Computed values

Compound & Symmetry & System & Method & Remark & Result & lab value \\
\hline
cinnabar (HgS) & - & bismuth on the sulfur site (Bi_S), substitution level 1/12 & LDA & doubtful & net spin moment of the cell 0.000 μB; largest spin moment on one atom 0.000 μB & - \\
ordered In0.5Al0.5P0.5As0.5 & P-4m2, No. 115 & - & EV93 & - & calculated widest gap near the Fermi level 1.694 eV; calculated gap between filled and empty levels 1.694 eV & - \\
Hf2ZrNi intermetallic & P4/mmm, No. 123 & (110) slab, thickness t = 4.5 Å & mBEEF & - & density of states within about 0.2 eV of the Fermi level 1.097 states/eV per atom & - \\
ordered InP0.25As0.5Sb0.25(100) surface & I-42m, No. 121 & thickness t = 12.3 Å & LDA & - & ionization potential 4.67 eV & - \\
Ga4PAsSb2 & Cm & - & r²SCAN & - & lattice constant a 13.68 Å; lattice constant b 4.137 Å; lattice constant c 14.32 Å & - \\
ordered Hf1.5Zr0.5N & P-3m1, No. 164 & oxygen on the nitrogen site (O_N) (next to 6 Hf), substitution level 1/12 & optPBE-vdW & - & substitution energy -1.58 eV & - \\
Ni3S4 (nickel sulfide) & I41/amd, No. 141 & chromium on the nickel site (Cr_Ni) (4-fold site), substitution level 1/12 & PBEsol & - & density of states within about 0.4 eV of the Fermi level 0.613 states/eV per atom & - \\
ordered Mg2.5Zn0.5Ag & Pbam, No. 55 & neutral zinc vacancy defect (Vac_Zn), vs. pure elements, 32 atoms/cell & r2SCAN+rVV10 & - & formation energy 0.37 eV & - \\
Ti2Si3 & Fmmm & neutral H interstitial, 30-atom cell, Si-rich & r²SCAN & - & formation energy 0.58 eV & - \\
Ta3W2Mo intermetallic & P2/m, No. 10 & (100) slab, thickness t = 8.4 Å & vdW-DF3-opt2 & - & density of states within about 0.2 eV of the Fermi level 0.941 states/eV per atom & - \\
Tl2TaCl6 (thallium tantalum chloride) & P-3m1, No. 164 & - & r²SCAN & - & density of states within about 0.4 eV of the Fermi level 0.741 states/eV per atom; shear modulus (Hill average) 5.60 GPa; Young's modulus (Hill average) 15.03 GPa; elastic constant C11 37.97 GPa; elastic constant C12 14.99 GPa; elastic constant C13 4.95 GPa & - \\
V2W7 intermetallic & P-3m1, No. 164 & (10-10) slab, thickness t = 3.8 Å & r²SCAN & doubtful & density of states within about 0.2 eV of the Fermi level 0.961 states/eV per atom & - \\
SrCuP (strontium copper phosphide) & P-6m2, No. 187 & - & r2SCAN-L & - & density of states within about 0.2 eV of the Fermi level 0.217 states/eV per atom; mean Fermi velocity 3.191 10⁵ m/s & - \\
KGdS2 (potassium gadolinium sulfide) & R-3m, No. 166 & - & PBEsol+SOC & - & magnetic moment 1.74 μB/atom & - \\
Fe5Pt4Pd & P2/m & (110) surface, 9.2 Å film & HSE06 & - & density of states within about 0.2 eV of the Fermi level 0.285 states/eV per atom; spin polarisation near the Fermi level -28.72 %; largest spin moment on one atom 3.535 μB & - \\
TiAlNb2C4 (titanium aluminum niobium carbide) & C2/m, No. 12 & (010) slab, thickness t = 7.7 Å & r²SCAN & - & mean distance to the nearest neighbour 2.092 Å; distance between the film's outermost nuclei 6.255 Å; shortest distance between two atoms 2.022 Å & - \\
AlAs2Ga2N(010) surface & Cm, No. 8 & thickness t = 7.5 Å & HSE06 & doubtful: it includes the strain energy of another functional's geometry & surface energy 0.58 J/m2 & - \\
Ti6CoS2 (titanium cobalt sulfide) & P-62m, No. 189 & (10-10) slab, thickness t = 11.6 Å & PBEsol & - & surface energy 1.64 J/m2 & - \\
MgZnSeTe & R3m & neutral Zn vacancy, 28-atom cell & r²SCAN & - & calculated widest gap near the Fermi level 1.590 eV; calculated gap between filled and empty levels 0.000 eV & - \\
wolframite-type MgMoO4 & P2/c & (001) surface, 4.9 Å film & PBEsol & - & calculated smallest direct gap 3.730 eV & MgMoO4 (C2/m): optical gap = 4.97 eV (the energy at which the edge's Urbach tails converge, from 100 to 500 K, by optical absorption, on a single crystal) \\
WAlO4 (tungsten aluminum oxide) & C2/m, No. 12 & magnesium on the tungsten site (Mg_W), 16.7% Mg-doped & HSE06 & - & calculated widest gap near the Fermi level 2.318 eV; calculated gap between filled and empty levels 2.318 eV & - \\
LiCu2Ag2Zn4 intermetallic & Immm, No. 71 & - & HSE06 & - & volume 14.6 Å³/atom & - \\
TaAu4 & I4/mmm & - & r²SCAN & - & lattice constant a 2.928 Å; lattice constant c 20.39 Å & - \\
BeTe (beryllium telluride) & R-3m, No. 166 & selenium on the tellurium site (Se_Te), substitution level 1/26 & HSE06+D3(BJ) & doubtful: it includes the strain energy of another functional's geometry & substitution energy -0.88 eV & - \\